Formula & Space group & experiment & Theory & Energy of formation [eV/atom] \\
\hline
BaSiN$_{2}$ & #66 & - & r2SCAN & -1.3 \\
CdSb$_{2}$S$_{3}$Br$_{2}$ & #12 & - & r²SCAN+D4 & -0.6 \\
KHf$_{3}$N$_{4}$ & #160 & - & r2SCAN & -1.6 \\
CaSnN2 & P63/mmc & - & r2SCAN & -0.6 \\
Bi2Cl & C2/m & - & r²SCAN+D4 & -0.5 \\
SrGa$_{3}$Si & #107 & - & PBE & -0.3 \\
SrOsPH & P4/nmm & - & r²SCAN+rVV10 & -0.8 \\
CoGa$_{3}$ & #136 & formation enthalpy = -117.6 kJ/mol, or -0.3047 eV/atom (powder, 298 K, direct synthesis calorimetry) & r2SCAN & -0.2 \\